First-principles data

MACE-MPA-0 (machine-learned potential) predicts that Cd6HgSe3Te4 [R3m, No. 160] has an E_f of -0.49 eV atom⁻¹.
DFT (LDA) gives ordered Mg0.75Cd0.25Te [P-43m, No. 215] a total (electronic + ionic) dielectric constant of 8.5.
r²SCAN+D3(BJ) predicts that SnBrI3 [P21, No. 4] (pressurized to 4 GPa) (remark: doubtful; without LO-TO splitting) has a maximum zone-center phonon frequency (no LO-TO splitting) of 267 1/cm.
WC predicts that BeO [F-43m, No. 216] (pressurized to 2 GPa) has an atomic volume of 6.8 Å³ per atom. Experiment gives BeO (P63mc) at ambient pressure a volume of 6.90 Å³/atom (diffraction).
DFT-PBEsol gives RhNiAl2 [Fm-3m] a bulk elastic modulus of 189 GPa.
r²SCAN+rVV10 predicts that ordered WS0.5Te1.5 [P-3m1, No. 164] has a lowest Γ-point phonon frequency excluding acoustic modes (imaginary reported as negative) of 14.22 1/cm.
rMS-RPBEl gives LiPdP [F-43m, No. 216] an electronic density of states near the Fermi level (within about 0.2 eV) of 0.518 states/eV per atom and a Fermi-surface average of vF of 7.290 10⁵ m/s.
DFT-PBEsol predicts that Cs2SnCl2I2 [I4/mmm] has a direction-averaged hole mass mh (harmonic mean) of 0.229 m_e, an isotropic shear modulus μ (Hill approximation) of 6.46 GPa, a polycrystalline Young's modulus (Hill) of 17.03 GPa, a single-crystal elastic constant C11 of 39.45 GPa and a single-crystal elastic constant C12 of 9.28 GPa.
HISS gives SrMgZnGa2 [I-4m2, No. 119] ((110) in-plane biaxial strain of +0.75%) a lowest Γ-point phonon frequency excluding acoustic modes (imaginary reported as negative) of 96.01 1/cm.
r²SCAN+D3(BJ) gives Al4Se4BrClI2 [P1, No. 1] an atomic volume of 30.2 Å³ per atom.
DFT-PBEsol predicts that Ba2BiNbO6 [C2/m] has a lowest Γ-point phonon frequency excluding acoustic modes (imaginary reported as negative) of 61.36 1/cm, a mean high-frequency relative permittivity of 6.061 and a static refractive index n(0) averaged over directions of 2.462.
GFN1-xTB (tight binding) gives ordered Ga0.75Al0.25N [P-43m, No. 215] ((001) in-plane biaxial strain of +0.8%) an atomic volume of 12.9 Å³ per atom.